Computed values

| Crystal | Symmetry | System | Functional | Remark | Atomic volume [Å^3/atom] | experiment |
|---|---|---|---|---|---|---|
| tetragonal Zn₆AgBa | P4/mmm, no. 123 | - | WC | - | 19.4 | - |
| monoclinic BiGaS | C2/m, no. 12 | ε_biax = +0.5% in the (100) plane | HSE06+D3 | - | 28.0 | - |
| TiNi3SiGe | P-6m2 | at 2 GPa | PET-MAD-S 1.6 (machine-learned potential) | - | 12.3 | - |
| tetragonal Ti₅Te₄ | I4/m, no. 87 | uniaxially strained by -3% along [110] | r2SCAN | - | 21.5 | unstrained Ti5Te4 (I4/m): volume 21.65 Å³/atom (diffraction) |
| LuBiC3N6 | R3 | +2% biaxial strain in the (0001) plane | HSE06 | - | 16.9 | - |
| orthorhombic Ta₂O₅ (tantalum(V) oxide) | Pmmn, no. 59 | uniaxially strained by -0.5% along [100] | PET-OMat-S+D3(BJ) (machine-learned potential) | - | 14.0 | unstrained Ta2O5 (Pmmm): volume 12.73 Å³/atom (diffraction) |
| cubic Ag₇Cu | Fm-3m, no. 225 | ε_biax = +1% in the (100) plane | MACE-MPA-0 (machine-learned potential) | - | 17.6 | - |
| Na2Nb2Se3Te | P3m1 | - | mBEEF | - | 21.1 | - |
| monoclinic In₂Sc₂N₃F₃ | C2, no. 5 | - | PBEsol | - | 13.5 | - |
| orthorhombic CH₄N₂O | Pnma, no. 62 | at 4 GPa | CHGNet 0.3.0+D3(BJ) (machine-learned potential) | - | 6.8 | - |
| cubic LaAlO3 | Pm-3m | - | PBEsol | - | 10.7 | volume 11.11 Å³/atom (diffraction) |
| monoclinic Pd₅Si₂ | C2/c, no. 15 | at 8 GPa | PBEsol | - | 13.8 | - |
| triclinic C₁₈H₁₂ClN₃O₃ | P-1, no. 2 | - | r2SCAN+D3(BJ)-ATM | - | 10.0 | volume 10.51 Å³/atom (293 K, diffraction) |
| LaPtSbO6 | P312 | - | SevenNet-0 (machine-learned potential) | - | 14.4 | - |
| tetragonal PbMgP₂ | I-42d, no. 122 | uniaxially strained by +1.6% along [001] | PBEsol | - | 26.3 | - |
| tetragonal Au₈Fe | I4/mmm, no. 139 | - | EAM (force field) | - | 16.3 | - |
| cubic BiAgSr₂ | Fm-3m, no. 225 | - | PET-OMat-S (machine-learned potential) | - | 33.2 | - |
| orthorhombic Ta₃ZrBe₈ | Fmmm, no. 69 | - | PET-OMat-S (machine-learned potential) | - | 11.9 | - |
| monoclinic InAgTeSe | Pc, no. 7 | P1 configuration, 50% heteroatomic pairs | MACE-MPA-0 (machine-learned potential) | - | 32.1 | - |
| trigonal Cr₂Se₃ (dichromium triselenide) | P-31c, no. 163 | - | PET-OMat-S (machine-learned potential) | - | 20.6 | Cr2Se3 (R-3): volume 19.49 Å³/atom (diffraction) |
| Hf3Te | I-4 | - | HSE06 | - | 22.1 | - |
| Ru3Cu2Co2 | C2/m | - | MACE-MPA-0 (machine-learned potential) | - | 12.6 | - |
| monoclinic Ca₅P₈ | C2/m, no. 12 | ε_biax = -1% in the (001) plane | PBEsol | - | 21.5 | - |
| trigonal Sn₂CuNi₈Pd | P3m1, no. 156 | - | r2SCAN | - | 12.4 | - |
| rhombohedral CuLaF₆ | R-3m, no. 166 | - | SevenNet-l3i5+D3(BJ) (machine-learned potential) | - | 12.1 | - |
| monoclinic Sn₅PbSe₆ | C2/m, no. 12 | - | r2SCAN | - | 27.6 | - |
| monoclinic Ru₅Nb₄Ta | P2/m, no. 10 | at 7.5 GPa | PBEsol | - | 15.0 | - |
| hexagonal NpF₃ (neptunium(III) fluoride) | P6₃/m, no. 176 | - | PBEsol+U | - | 15.9 | - |
| cubic perovskite VCaO₃ | - | - | MACE-MPA-0 (machine-learned potential) | - | 11.5 | - |
| MnRu2Co | I4/mmm | - | PBEsol | not the ground state | 11.9 | - |
| IrN2 | Pnnm | - | r2SCAN | - | 9.2 | - |
| orthorhombic Pb₂Sn₅Si₃ | Imm2, no. 44 | - | MACE-MPA-0 (machine-learned potential) | doubtful: it relaxed to a cell whose proportions differ from the given one's by over 8% | 31.6 | - |